DFT results

With AM05, we obtain for cubic perovskite barium zirconium oxide (under biaxial strain of -3% in the (001) plane) an atomic volume of 14.1 A^3/atom. Experiment gives unstrained BaZrO3 (Pm-3m) a volume of 14.73 Å³/atom (diffraction).

Calculations on cubic NdCd (space group #221) (under biaxial strain of +2% in the (110) plane) with SevenNet-l3i5 (machine-learned potential) yield an atomic volume of 29.5 A^3/atom.

With optB88-vdW, we obtain for orthorhombic Mg2CdO3 (space group #71) (under biaxial strain of +1.5% in the (001) plane) an atomic volume of 11.4 A^3/atom.

With rSCAN, we obtain for CuTe (space group Fm-3m) an atomic volume of 20.3 A^3/atom. Measurements on CuTe (Pmmn) find a volume of 21.37 Å³/atom (diffraction).